DFT results

| compound | symmetry | case | method | remark | result | expt. |
|---|---|---|---|---|---|---|
| Fe1 Ni2 Pt1 | F-43m, No. 216 | - | EAM (force field) | - | volume 11.5 Å³ per atom | - |
| dipotassium sodium aluminum hexafluoride | Fm-3m, No. 225 | - | PET-MAD-S 1.6 (machine-learned potential) | - | volume 13.2 Å³ per atom | volume 13.36 Å³/atom (diffraction) |
| As1 I1 Pb1 Sr1 | Pmm2, No. 25 | at a pressure of 0.5 GPa | HSE | - | calculated smallest direct gap 1.632 eV | - |
| Nb | Fm-3m | - | ADP (force field) | - | volume 17.3 Å³ per atom | Nb (Im-3m): volume 18.07 Å³/atom (diffraction) |
| TiYSc2O6 | R32 | - | HSE | - | net magnetic moment 0.10 μB per atom | - |
| Hf1 Nb1 O8 V2 | C2/m, No. 12 | moments aligned ferromagnetically | GGA-PBEsol | - | largest spin moment on one atom 1.378 μB | - |
| ordered Zr0.5Ti0.5H2 | C2/m, No. 12 | (001) plane strained biaxially by -1% | MACE-MPA-0 (machine-learned potential) | doubtful | energy relative to the unstrained cell 1.151 meV/atom; mean in-plane stress, positive in tension -2.200 GPa | - |
| PdTaNbTe6 | - | sheet | r²SCAN | - | density of states within about 0.2 eV of the Fermi level 0.220 states/eV per atom | - |
| Cr1 I2 P2 W1 | P-6m2, No. 187 | in the WMoP2I2 lattice | rev-vdW-DF2 | doubtful | density of states within about 0.2 eV of the Fermi level 0.713 states/eV per atom | - |
| O6 Sn1 Sr2 Ti1 | P4/mmm, No. 123 | - | r2SCANh | - | calculated smallest direct gap 3.615 eV | - |
| Nb2 O6 Pb1 Sr1 | P4/mmm, No. 123 | - | r²SCAN | - | lowest optical phonon at the zone centre (negative if imaginary) -44.77 cm⁻¹ | - |
| PbCdTe2 | R3m | - | HSE06@PBE | - | calculated smallest direct gap 1.896 eV | - |